First-principles data

LDA predicts that the (11-20) surface of CuPt-ordered Ga2PAs (R3m) (3.9 Å film) has an electron affinity of 3.84 eV. PBE predicts that CoNiSi2(010) (Pmc21) (17.5-Å-thick slab) has a computed band gap of 0.00 eV. PBEsol+U predicts that Ba2TiSnO6 (Fm-3m) has a cell volume per atom of 13.3 Å3/atom. As measured, ZrS2 (P-3m1) has a formation enthalpy of -573 kJ/mol (powder, assessed value from the OECD NEA thermochemical review). PET-OMAD-S (machine-learned potential) predicts that ZrS2 (P63mc) (remark: doubtful: it includes the strain energy of another functional's geometry) has an E_f of -1.59 eV atom⁻¹. RPBE gives ZrTiO4(001) (P21) (15.4-Å-thick slab) an electron affinity of 1.30 eV. optB88-vdW predicts that a neutral Hf vacancy in Hf3SnSe8 (P-3m1) (36-atom cell) has a density of electronic states g(E) within roughly 0.4 eV on either side of the Fermi level of 0.426 states/eV per atom. PBE predicts that a neutral hydrogen interstitial defect in Ag5Pb2O6 (P-31m) (supercell size: 26 atoms) has a density of electronic states g(E) within roughly 0.4 eV on either side of the Fermi level of 0.148 states/eV per atom. PBE+D3(BJ) gives a 2D form of SbVSe4 (P2/m) (1 ML) a density of electronic states g(E) within roughly 0.2 eV on either side of the Fermi level of 0.639 states/eV per atom, a spin polarization around the Fermi energy of 34.96 % and a largest local magnetic moment (spin contribution) of 0.965 Bohr magnetons. revPBE gives Cu3Al (Pmmn) a computed band gap of 0.00 eV. PBE gives the (010) surface of VFeB2 (Amm2) (7.5 Å film) a mean nearest-neighbour (NN) spacing of 1.946 Å, a film thickness (nucleus to nucleus) of 5.903 Å and a shortest interatomic distance of 1.697 Å. PBE gives SnGe2SiO8 (P2) a cell volume per atom of 10.0 Å3/atom. When Co0.75Mn0.25 (alloy, Fm-3m) is measured, the ordered moment is 0.6 μB (for Co, average moment). PBEsol predicts that MnCo3 (P4/mmm) has a density of electronic states g(E) within roughly 0.4 eV on either side of the Fermi level of 1.184 states/eV per atom, a spin polarization around the Fermi energy of -37.16 % and a largest local magnetic moment (spin contribution) of 2.800 Bohr magnetons.